DFT results

r2SCAN+rVV10 run on BaAgTaS4 (P21/m) finished: modulus of elasticity in shear = 13.6 GPa, elastic modulus = 35.5 GPa, Poisson coefficient = 0.31, theoretical density = 5.14 g/cm^3, modulus of hydrostatic compression = 26.3 GPa, Ranganathan–Ostoja-Starzewski anisotropy index = 2.5
DFT-r2SCAN run on Cu₂USi₂ (I4/mmm, no. 139) finished: real permittivity ε′ at 633 nm = 4.0, imaginary permittivity ε″ at 633 nm = 21
r2SCAN+U shifted to the HSE06 gap run on FeBiO₄ (I4₁md, no. 109) finished: theoretical absorption onset energy minus bandgap = 0.80 eV, absorption threshold for vertical transitions at α = 10 μm⁻¹ = 2.92 eV, linear absorption coefficient (direct transitions, 589 nm) = 2.9 per μm, ideal PCE at 0.5 μm absorber thickness (direct transitions only) = 13.9 %
DFT-r2SCAN run on EuTa2O6 (Pnma) finished: modulus of the Eu atomic spin moment with SO coupling = 6.58 μB
r2SCAN+rVV10 run on BiCuHf (I4/mmm, no. 139) finished: average Bader volume of Hf = 16.5 Å3, average Bader volume of Cu = 15.1 Å3, average Bader volume of Bi = 35.0 Å3
r2SCAN shifted to the HSE06 gap run on SnPtSr₂O₆ (P2₁/c, no. 14) finished: RI (long-wavelength limit) = 2.28, optical permittivity ε_opt = 5.19, refractive index at 589 nm = 2.44, long-wavelength Δn = 0.023, optical anisotropy Δn (589 nm) = 0.028, absorption threshold for vertical transitions at α = 1 μm⁻¹ = 2.76 eV
DFT-r2SCAN run on Co₅Mg₂SiB₂ (P4/mbm, no. 127) finished: plasma energy ħω_p = 2.82 eV, root mean square (RMS) electron velocity on the Fermi surface = 3.81 ×10⁵ m/s, product of resistivity and mean free path = 25.2 ×10⁻¹⁶ Ω m², lowest Drude plasma frequency = 2.36 eV, maximum plasma energy ħω_p = 3.57 eV, ρ0λ along the best axis = 15.7 ×10⁻¹⁶ Ω m²
DFT-r2SCAN run on AgRhS2 (R3m) finished: electron DOS effective mass = 1.0 mₑ, effective density of states in the conduction band at room temperature = 2.6e+19 per cm³, energy separation to the next conduction band = 1.44 eV, valence-band hole effective mass = 1.5 mₑ, valence-band density-of-states effective mass = 7.4 mₑ, NV (300 K) = 5.1e+20 per cm³
DFT-r2SCAN run on PdIr₂Rh₄ (R3̄m, no. 166) finished: bulk elastic modulus = 290 GPa
r2SCAN+rVV10 run on SnSe (R3m, no. 160) finished: volume per atom = 27 Å³ per atom [experiment: SnSe (Fm-3m): volume 27.27 Å³/atom (diffraction)]
DFT-r2SCAN run on AlV₂C (R3̄m, no. 166) finished: theoretical band gap = 0.0 eV [experiment: AlV2C (MAX phase, P63/mmc): band gap 0 eV (a metal, no gap)]
DFT-r2SCAN run on YNiSn (Pnma) finished: L* = 72, color coordinate a* = 3, yellowness (b*) = 1, chroma C* = 3
DFT-r2SCAN run on Sr2CuO2I (R-3m) finished: average Bader volume of Sr = 19.2 Å3, average Bader volume of Cu = 24.5 Å3, average Bader volume of O = 18.0 Å3, average Bader volume of I = 44.8 Å3
r2SCAN+U run on VTi₃Sr₄O₁₂ (I4/mmm, no. 139) finished: avg. Bader charge (Sr) = 1.63 e, avg. Bader charge (Ti) = 2.37 e, avg. Bader charge (V) = 2.23 e, avg. Bader charge (O) = -1.32 e
r2SCAN+rVV10 run on NaICl₂ (R3̄m, no. 166) finished: valence-band hole effective mass within the ab plane = 1.5 mₑ, c-axis hole mass mh,c = 5.2 mₑ
r2SCAN+rVV10 run on C₁₅H₁₀ClNO₂ (P1̄, no. 2) finished: effective mass mn* for electrons 13° away from [11̄0] = 3.1 mₑ, effective mass mn* for electrons 15° away from [110] = 7.8 mₑ